First-principles data

HfScCoNi (Amm2); r2SCAN (remark: without LO-TO splitting); top zone-centre optical mode: 246 cm^-1
Cu2SiS3 (Imm2); LDA; heat of formation: -0.57 eV per atom
Sc2SrO4 (Ama2); rigid-ion Morse (force field) (remark: without LO-TO splitting); top zone-centre optical mode: 836 cm^-1
Ba4Ca4Ga3Sn (P1); PET-OMAD-S (machine-learned potential); maximum zone-centre phonon frequency ω_max of the modelled cell: 171.2 cm^-1; E_mix (ref. BaCaGa and BaCaSn, both C2/m): 0.181 meV atom⁻¹
α-ZrNBr; PET-OMAD-S+D3(BJ) (machine-learned potential); average volume per atom: 20.1 Å3/atom [experiment: volume 21.37 Å³/atom (diffraction)]
NbHfAlO6 (P-31c); r2SCAN; theoretical lowest direct bandgap: 3.248 eV
ZnWO4 (I41/a); r2SCAN+rVV10; heat of formation: -2.06 eV per atom [experiment: ZnWO4 (P2/c): formation enthalpy -293 kcal/mol (298 K)]
Bi2SrS4 (R-3m); r2SCAN+rVV10; a: 4.091 Å; c lattice constant: 38.43 Å; volumetric mass density: 5.670 g/cm^3; average nearest-neighbor distance: 2.828 Å
L12 Ir3Ti, under 20 GPa; vdW-DF2; average volume per atom: 14.6 Å3/atom [experiment: Ir3Ti (Pm-3m) at ambient pressure: volume 14.21 Å³/atom (diffraction)]
K2LiInCl6 (P-3m1); PBEsol; static dielectric constant ε0: 15.8
NaRbAsH (P3m1); AK13; orientationally averaged effective hole mass (harmonic average): 1.923 m0
TiCu3LiS4 (P-43m); HISS; lowest zone-center optical phonon frequency (negative if imaginary): 80.80 cm^-1
TaLaBa2Se6 (R-3); MACE-MPA-0+D3(BJ) (machine-learned potential); heat of formation: -1.55 eV per atom
TiZr2Al (I4/mmm); PBEsol; average volume per atom: 19.1 Å3/atom
Al2Ga4N4SbP (Cm), +1.5% (100) biaxial strain; r2SCAN (remark: without LO-TO splitting); top zone-centre optical mode: 631 cm^-1
wolframite-type ScTaO4 (P2/c), -2% uniaxial strain along [100]; revPBE0+SOC; theoretical electronic band gap: 6.55 eV